Calculated properties

* La2MgTiO6 (P21/c): revPBE calculated direct band gap 3.21 eV
* L21-Ni2TiAl: HSEsol magnetic moment per atom 0.15 Bohr magnetons per atom
* orthorhombic LuSi (lutetium monosilicide) (Cmcm): vdW-DF-cx V/N 19.5 Å³/atom
* rock-salt magnesium monosulfide (Fm-3m): HSE06+D3 (remark: without LO-TO splitting) top zone-centre optical mode 267 cm⁻¹ [measured: highest zone-centre phonon = 240 cm⁻¹ (infrared spectroscopy)]